CrAg2 (space group Cmcm) by SOGGA (remark: not the ground state) -> density of states within about 0.2 eV of the Fermi level 0.561 states/eV per atom, spin polarisation near the Fermi level 18.11 %, largest spin moment on one atom 3.695 μB
NbMoRuCu (space group F-43m) by PET-OMat-S (machine-learned potential) -> energy of formation 0.2 eV per atom
Ca2N2Br (space group C2/c) by PBEsol -> volume 18 Å³ per atom
Mg3CrO6 (space group R3), at the lattice parameters of Mg3MoO6 by PBEsol -> elastic constant C33 137.7 GPa, elastic constant C44 18.06 GPa, Poisson's ratio (Hill average) 0.281, longitudinal speed of sound in a polycrystal 5.812 km/s, transverse speed of sound in a polycrystal 3.210 km/s, elastic Debye temperature 487.0 K
Si3GeC4 (space group Cm), Cm order with 38% unlike pairs by r2SCAN -> density 3.971 g/cm³, mean distance to the nearest neighbour 1.892 Å, lattice constant a 21.11 Å, lattice constant b 3.115 Å, lattice constant c 5.393 Å, β of the conventional cell 104.8 °
Co6AgAl2 (space group Fmmm) by r2SCAN -> net moment 1.0 μB per atom
FeIr8 (space group I4/mmm) by r2SCAN -> spin polarisation near the Fermi level 13.43 %, largest spin moment on one atom 3.087 μB
Ba2H3Br (space group P-3m1) by PBEsol -> theoretical smallest direct gap 2.278 eV
TiFeIrZn (space group F-43m), parallel magnetic moments by LDA -> density of states within about 0.4 eV of the Fermi level 0.909 states/eV per atom, spin polarisation near the Fermi level -47.64 %, largest spin moment on one atom 0.778 μB
SbInO3 (space group Cm) by DSH -> extinction coefficient at 589 nm 0.000
TaPbSe2 (space group P63/mmc) by PBEsol -> theoretical band gap 0.0 eV [expt.: TaPbSe2 (P-6m2): band gap 0 eV (a metal, no gap)]
Hf2Zr3N4 (space group P-3m1), at p = 3 GPa by TM -> theoretical band gap 0.0 eV
NaK5P2 (space group P3m1) by PBEsol -> lowest optical phonon at the zone centre (negative if imaginary) 46.50 cm⁻¹
Cu2CoGaSe4 (space group I-42m) by r2SCAN (remark: doubtful: it includes the strain energy of another functional's geometry) -> energy of formation -0.4 eV per atom
CaCdCu4O6 (space group Pmm2), +0.5% isotropic strain within the (001) plane by r2SCAN -> volume 12 Å³ per atom
CaIrFeP2 (space group I-4m2) by r2SCAN -> lowest optical phonon at the zone centre (negative if imaginary) 145.9 cm⁻¹
MgMn2O8 (space group P-3m1) by LDA (remark: doubtful: it includes the strain energy of another functional's geometry) -> energy of formation -1.7 eV per atom
Ni3Au3Sn2 (space group Pm), +1.6% biaxial strain in the (001) plane by vdW-DF-cx (remark: doubtful: the cells may differ in a second way, such as a distortion that only some of them made, so their differences needn't come from the stated change) -> density of states within about 0.2 eV of the Fermi level 0.540 states/eV per atom
Sc2Rh4ZnAl (space group R-3m) by HSE06 -> theoretical band gap 0.0 eV
Fe7Ni3 (space group C2/m), uniaxial [001] strain of +2% by PBEsol -> density of states within about 0.2 eV of the Fermi level 1.148 states/eV per atom, spin polarisation near the Fermi level -18.66 %, largest spin moment on one atom 2.405 μB, energy relative to the unstrained cell 1.390 meV/atom, uniaxial stress, positive in tension 2.130 GPa
HfO3 (space group Cmcm), (010) biaxial strain, ε∥ = +1%, ε⊥ = 0 by HSE06+D3(BJ) -> theoretical smallest direct gap 5.555 eV, median energy of the optical transitions 11.86 eV
Hf4Ru3Zn (space group P4/mmm), at the lattice parameters of Hf4Fe3Zn by HSE03+SOC -> theoretical band gap 0.0 eV
Al6C3N2 (space group R-3m), uniaxial [1-100] strain of -0.5% by GAM -> volume 11 Å³ per atom [expt.: unstrained Al6C3N2 (R-3m): volume 11.08 Å³/atom (diffraction)]
Lu2SbTe (space group Fd-3m) by LDA -> theoretical band gap 0.0 eV